Simulation summary

In2CuGeO6 (P21/c) by DFT (r2SCAN) => formation energy -1.58 eV per atom
Ca3LaGaSb4 (P21/m) by DFT (r2SCAN) => volume 31.0 Å³ per atom
MgB4 (Pnma) by SCAN => volume 8.8 Å³ per atom; vs experiment: volume 9.04 Å³/atom (diffraction)
yttrium scandium silicide Y3ScSi3 (P21/c) by DFT (r2SCAN) (remark: the magnetic order is undecided) => largest atomic moment 0.26 μB, magnetisation 0.09 T, size of the spin polarisation at Fermi level 31 %, lead of parallel spins over the best other order 5 meV per magnetic atom